Compound & Space group & System & Theory & Remark & Result & expt. \\
\hline
GaRu$_{8}$ & I4/mmm & - & DFT (PBEsol) & - & lowest optical phonon at the zone centre (negative if imaginary) 133.1 cm⁻¹ & - \\
CoRh$_{5}$ & P$\bar{3}$m1 & - & MACE-MPA-0 (machine-learned potential) & - & lowest optical phonon at the zone centre (negative if imaginary) 72.23 cm⁻¹ & - \\
Rb2LiCrH6 & P-3m1 & - & MACE-MPA-0 (machine-learned potential) & - & lowest optical phonon at the zone centre (negative if imaginary) 55.16 cm⁻¹ & - \\
LaMg$_{6}$Ca & P$\bar{6}$m2 & - & BEEF-vdW & - & lowest optical phonon at the zone centre (negative if imaginary) 43.88 cm⁻¹ & - \\
GaScB$_{2}$O$_{6}$ & R$\bar{3}$ & - & DFT (PBEsol) & - & lowest optical phonon at the zone centre (negative if imaginary) 201.0 cm⁻¹; mean electronic relative permittivity 3.868; long-wavelength refractive index (mean over directions) 1.967; birefringence (extraordinary less ordinary index) -0.097 & - \\
MoAg2 & Immm & - & DFT (PBEsol) & - & lowest optical phonon at the zone centre (negative if imaginary) 89.99 cm⁻¹ & - \\
SnLuY & P4/nmm & - & PET-OMAD-S (machine-learned potential) & - & lowest optical phonon at the zone centre (negative if imaginary) 64.99 cm⁻¹ & - \\
AgGdOSe & P4/nmm & - & r2SCAN meta-GGA & - & lowest optical phonon at the zone centre (negative if imaginary) 31.27 cm⁻¹ & - \\
W$_{3}$Ge$_{4}$ & I4/mmm & - & DFT (PBEsol) & - & lowest optical phonon at the zone centre (negative if imaginary) 108.6 cm⁻¹ & - \\
C$_{4}$Cl$_{3}$CoO$_{4}$Ge & R3 & at a pressure of 0.5 GPa & rVV10 & - & lowest optical phonon at the zone centre (negative if imaginary) 63.34 cm⁻¹ & - \\
In$_{4}$Rh$_{2}$IrBa & R$\bar{3}$m & - & DFT (PBEsol) & - & lowest optical phonon at the zone centre (negative if imaginary) 68.81 cm⁻¹ & - \\
GaZnAg$_{6}$ & P4/mmm & - & PET-MAD-S 1.6 (machine-learned potential) & - & lowest optical phonon at the zone centre (negative if imaginary) 68.52 cm⁻¹ & - \\
CaCsSbCl$_{6}$ & P312 & - & MACE-MPA-0 (machine-learned potential) & - & lowest optical phonon at the zone centre (negative if imaginary) 39.57 cm⁻¹ & - \\
SnSc$_{3}$P$_{2}$ & P6$_{3}$/mmc & - & HISS & - & lowest optical phonon at the zone centre (negative if imaginary) 57.26 cm⁻¹ & - \\
PbSr$_{3}$H$_{2}$ & Cmcm & - & SevenNet-l3i5 (machine-learned potential) & doubtful: it relaxed to a cell whose proportions differ from the given one's by over 8% & lowest optical phonon at the zone centre (negative if imaginary) 36.68 cm⁻¹ & - \\
Pb2ZrTiO6 & P4mm & - & DFT (PBEsol) & - & lowest optical phonon at the zone centre (negative if imaginary) -33.00 cm⁻¹; mean electronic relative permittivity 6.737; long-wavelength refractive index (mean over directions) 2.596; birefringence (extraordinary less ordinary index) -0.081 & PbZr0.5Ti0.5O3 (alloy, P4mm): refractive index = 2.54 (film, ellipsometry at 633 nm); PbZr0.5Ti0.5O3 (perovskite, P4mm): electronic permittivity = 5.64 (film, spectroscopic ellipsometry) \\